YNiBeN [P4/nmm] | a learned potential, on a structure that the potential relaxed and DFT didn't | mean atomic volume of the structure optimised with a machine-learned potential and not with DFT: 12.19 A^3/atom | MLIP formation energy (MLIP-relaxed structure, no DFT relaxation): -1.073 eV/atom | ΔE_MLIP vs. competing phases (MLIP-relaxed, not DFT-relaxed): 125 meV per atom
Na₄Mg₄Bi₃Sb [Pmc2₁] | a learned potential, on a structure that the potential relaxed and DFT didn't | mean atomic volume of the structure optimised with a machine-learned potential and not with DFT: 26.83 A^3/atom | MLIP formation energy (MLIP-relaxed structure, no DFT relaxation): -0.500 eV/atom | ΔE_MLIP vs. competing phases (MLIP-relaxed, not DFT-relaxed): 37 meV per atom
TiFeGa₂ [I4/mmm] | a learned potential, on a structure that the potential relaxed and DFT didn't | mean atomic volume of the structure optimised with a machine-learned potential and not with DFT: 14.48 A^3/atom | MLIP formation energy (MLIP-relaxed structure, no DFT relaxation): -0.213 eV/atom | ΔE_MLIP vs. competing phases (MLIP-relaxed, not DFT-relaxed): 151 meV per atom
NaSb₃O₇ [Pc] | a learned potential, on a structure that the potential relaxed and DFT didn't | mean atomic volume of the structure optimised with a machine-learned potential and not with DFT: 12.08 A^3/atom | MLIP formation energy (MLIP-relaxed structure, no DFT relaxation): -1.657 eV/atom | ΔE_MLIP vs. competing phases (MLIP-relaxed, not DFT-relaxed): 69 meV per atom
ScTiBe₂ [Fm-3m] | a learned potential, on a structure that the potential relaxed and DFT didn't | mean atomic volume of the structure optimised with a machine-learned potential and not with DFT: 14.09 A^3/atom | MLIP formation energy (MLIP-relaxed structure, no DFT relaxation): -0.044 eV/atom | ΔE_MLIP vs. competing phases (MLIP-relaxed, not DFT-relaxed): 79 meV per atom
Li2PtH3 [Immm] | a learned potential, on a structure that the potential relaxed and DFT didn't | mean atomic volume of the structure optimised with a machine-learned potential and not with DFT: 8.91 A^3/atom | MLIP formation energy (MLIP-relaxed structure, no DFT relaxation): -0.410 eV/atom | ΔE_MLIP vs. competing phases (MLIP-relaxed, not DFT-relaxed): 28 meV per atom
Ca₃MgTiN₄ [Pnna] | a learned potential, on a structure that the potential relaxed and DFT didn't | mean atomic volume of the structure optimised with a machine-learned potential and not with DFT: 14.68 A^3/atom | MLIP formation energy (MLIP-relaxed structure, no DFT relaxation): -1.127 eV/atom | ΔE_MLIP vs. competing phases (MLIP-relaxed, not DFT-relaxed): 69 meV per atom
ErNb₃MoC₅ [R3m] | a learned potential, on a structure that the potential relaxed and DFT didn't | mean atomic volume of the structure optimised with a machine-learned potential and not with DFT: 11.47 A^3/atom | MLIP formation energy (MLIP-relaxed structure, no DFT relaxation): -0.514 eV/atom | ΔE_MLIP vs. competing phases (MLIP-relaxed, not DFT-relaxed): 56 meV per atom
BeP₂O₆ [I4₁/a] | a learned potential, on a structure that the potential relaxed and DFT didn't | mean atomic volume of the structure optimised with a machine-learned potential and not with DFT: 14.18 A^3/atom | MLIP formation energy (MLIP-relaxed structure, no DFT relaxation): -2.612 eV/atom | ΔE_MLIP vs. competing phases (MLIP-relaxed, not DFT-relaxed): 35 meV per atom [experiment: BeP2O6 (P21/c): volume 11.51 Å³/atom (diffraction)]
Lu₂Ni₂I [P6₃/mmc] | a learned potential, on a structure that the potential relaxed and DFT didn't | mean atomic volume of the structure optimised with a machine-learned potential and not with DFT: 22.08 A^3/atom | MLIP formation energy (MLIP-relaxed structure, no DFT relaxation): -0.688 eV/atom | ΔE_MLIP vs. competing phases (MLIP-relaxed, not DFT-relaxed): 100 meV per atom
Ba₈Pd₃ [R-3] | a learned potential, on a structure that the potential relaxed and DFT didn't | mean atomic volume of the structure optimised with a machine-learned potential and not with DFT: 44.31 A^3/atom | MLIP formation energy (MLIP-relaxed structure, no DFT relaxation): -0.311 eV/atom | ΔE_MLIP vs. competing phases (MLIP-relaxed, not DFT-relaxed): 44 meV per atom
KHgSnF6 [P-1] | a learned potential, on a structure that the potential relaxed and DFT didn't | mean atomic volume of the structure optimised with a machine-learned potential and not with DFT: 16.34 A^3/atom | MLIP formation energy (MLIP-relaxed structure, no DFT relaxation): -2.497 eV/atom | ΔE_MLIP vs. competing phases (MLIP-relaxed, not DFT-relaxed): 22 meV per atom
Pb₃Bi₂O₃ [C2/m] | a learned potential, on a structure that the potential relaxed and DFT didn't | mean atomic volume of the structure optimised with a machine-learned potential and not with DFT: 24.59 A^3/atom | MLIP formation energy (MLIP-relaxed structure, no DFT relaxation): -0.782 eV/atom | ΔE_MLIP vs. competing phases (MLIP-relaxed, not DFT-relaxed): 66 meV per atom
Ti₂Ga₄Te [P4/nmm] | a learned potential, on a structure that the potential relaxed and DFT didn't | mean atomic volume of the structure optimised with a machine-learned potential and not with DFT: 17.24 A^3/atom | MLIP formation energy (MLIP-relaxed structure, no DFT relaxation): -0.481 eV/atom | ΔE_MLIP vs. competing phases (MLIP-relaxed, not DFT-relaxed): 25 meV per atom
Li₂Si₄O₉ [R3] | a learned potential, on a structure that the potential relaxed and DFT didn't | mean atomic volume of the structure optimised with a machine-learned potential and not with DFT: 13.82 A^3/atom | MLIP formation energy (MLIP-relaxed structure, no DFT relaxation): -3.015 eV/atom | ΔE_MLIP vs. competing phases (MLIP-relaxed, not DFT-relaxed): 51 meV per atom
NaZnNi₃O₅ [P-1] | a learned potential, on a structure that the potential relaxed and DFT didn't | mean atomic volume of the structure optimised with a machine-learned potential and not with DFT: 9.53 A^3/atom | MLIP formation energy (MLIP-relaxed structure, no DFT relaxation): -1.362 eV/atom | ΔE_MLIP vs. competing phases (MLIP-relaxed, not DFT-relaxed): 53 meV per atom
TcRuAl2 [Fm-3m] | a learned potential, on a structure that the potential relaxed and DFT didn't | mean atomic volume of the structure optimised with a machine-learned potential and not with DFT: 13.56 A^3/atom | MLIP formation energy (MLIP-relaxed structure, no DFT relaxation): -0.411 eV/atom | ΔE_MLIP vs. competing phases (MLIP-relaxed, not DFT-relaxed): 185 meV per atom
Na₃LuH₂Si₂O₈ [C2/c] | a learned potential, on a structure that the potential relaxed and DFT didn't | mean atomic volume of the structure optimised with a machine-learned potential and not with DFT: 11.52 A^3/atom | MLIP formation energy (MLIP-relaxed structure, no DFT relaxation): -2.654 eV/atom | ΔE_MLIP vs. competing phases (MLIP-relaxed, not DFT-relaxed): 26 meV per atom
KPtTl [P4/nmm] | a learned potential, on a structure that the potential relaxed and DFT didn't | mean atomic volume of the structure optimised with a machine-learned potential and not with DFT: 31.25 A^3/atom | MLIP formation energy (MLIP-relaxed structure, no DFT relaxation): -0.071 eV/atom | ΔE_MLIP vs. competing phases (MLIP-relaxed, not DFT-relaxed): 89 meV per atom
NaCaNbS₄ [Pnma] | a learned potential, on a structure that the potential relaxed and DFT didn't | mean atomic volume of the structure optimised with a machine-learned potential and not with DFT: 25.85 A^3/atom | MLIP formation energy (MLIP-relaxed structure, no DFT relaxation): -1.459 eV/atom | ΔE_MLIP vs. competing phases (MLIP-relaxed, not DFT-relaxed): 89 meV per atom
Li₄SCl₂ [R-3m] | a learned potential, on a structure that the potential relaxed and DFT didn't | mean atomic volume of the structure optimised with a machine-learned potential and not with DFT: 17.78 A^3/atom | MLIP formation energy (MLIP-relaxed structure, no DFT relaxation): -1.849 eV/atom | ΔE_MLIP vs. competing phases (MLIP-relaxed, not DFT-relaxed): 37 meV per atom
Sc2GeS [I41/amd] | a learned potential, on a structure that the potential relaxed and DFT didn't | mean atomic volume of the structure optimised with a machine-learned potential and not with DFT: 19.19 A^3/atom | MLIP formation energy (MLIP-relaxed structure, no DFT relaxation): -1.477 eV/atom | ΔE_MLIP vs. competing phases (MLIP-relaxed, not DFT-relaxed): 14 meV per atom
Pd2TlH2 [I4/mmm] | a learned potential, on a structure that the potential relaxed and DFT didn't | mean atomic volume of the structure optimised with a machine-learned potential and not with DFT: 11.37 A^3/atom | MLIP formation energy (MLIP-relaxed structure, no DFT relaxation): -0.068 eV/atom | ΔE_MLIP vs. competing phases (MLIP-relaxed, not DFT-relaxed): 164 meV per atom
SrNiZnSi [Cmcm] | a learned potential, on a structure that the potential relaxed and DFT didn't | mean atomic volume of the structure optimised with a machine-learned potential and not with DFT: 19.36 A^3/atom | MLIP formation energy (MLIP-relaxed structure, no DFT relaxation): -0.407 eV/atom | ΔE_MLIP vs. competing phases (MLIP-relaxed, not DFT-relaxed): 39 meV per atom
Ti₃Be₂Si₃ [P-62m] | a learned potential, on a structure that the potential relaxed and DFT didn't | mean atomic volume of the structure optimised with a machine-learned potential and not with DFT: 13.14 A^3/atom | MLIP formation energy (MLIP-relaxed structure, no DFT relaxation): -0.488 eV/atom | ΔE_MLIP vs. competing phases (MLIP-relaxed, not DFT-relaxed): 85 meV per atom
YNb2H3 [P4/nmm] | a learned potential, on a structure that the potential relaxed and DFT didn't | mean atomic volume of the structure optimised with a machine-learned potential and not with DFT: 11.95 A^3/atom | MLIP formation energy (MLIP-relaxed structure, no DFT relaxation): -0.413 eV/atom | ΔE_MLIP vs. competing phases (MLIP-relaxed, not DFT-relaxed): 70 meV per atom
KTi₂CS₂ [P-3m1] | a learned potential, on a structure that the potential relaxed and DFT didn't | mean atomic volume of the structure optimised with a machine-learned potential and not with DFT: 15.76 A^3/atom | MLIP formation energy (MLIP-relaxed structure, no DFT relaxation): -1.255 eV/atom | ΔE_MLIP vs. competing phases (MLIP-relaxed, not DFT-relaxed): 130 meV per atom
Pt3CuB [R3c] | a learned potential, on a structure that the potential relaxed and DFT didn't | mean atomic volume of the structure optimised with a machine-learned potential and not with DFT: 13.13 A^3/atom | MLIP formation energy (MLIP-relaxed structure, no DFT relaxation): -0.115 eV/atom | ΔE_MLIP vs. competing phases (MLIP-relaxed, not DFT-relaxed): 74 meV per atom
CuTlIn₂ [P4/mmm] | a learned potential, on a structure that the potential relaxed and DFT didn't | mean atomic volume of the structure optimised with a machine-learned potential and not with DFT: 21.73 A^3/atom | MLIP formation energy (MLIP-relaxed structure, no DFT relaxation): 0.039 eV/atom | ΔE_MLIP vs. competing phases (MLIP-relaxed, not DFT-relaxed): 74 meV per atom
CaBeC [P6₃/mmc] | a learned potential, on a structure that the potential relaxed and DFT didn't | mean atomic volume of the structure optimised with a machine-learned potential and not with DFT: 12.30 A^3/atom | MLIP formation energy (MLIP-relaxed structure, no DFT relaxation): -0.018 eV/atom | ΔE_MLIP vs. competing phases (MLIP-relaxed, not DFT-relaxed): 223 meV per atom
HgZrS3 [P21/m] | a learned potential, on a structure that the potential relaxed and DFT didn't | mean atomic volume of the structure optimised with a machine-learned potential and not with DFT: 23.85 A^3/atom | MLIP formation energy (MLIP-relaxed structure, no DFT relaxation): -1.039 eV/atom | ΔE_MLIP vs. competing phases (MLIP-relaxed, not DFT-relaxed): 107 meV per atom
Zn2Pd3SbO6 [C2/m] | a learned potential, on a structure that the potential relaxed and DFT didn't | mean atomic volume of the structure optimised with a machine-learned potential and not with DFT: 12.07 A^3/atom | MLIP formation energy (MLIP-relaxed structure, no DFT relaxation): -1.168 eV/atom | ΔE_MLIP vs. competing phases (MLIP-relaxed, not DFT-relaxed): 86 meV per atom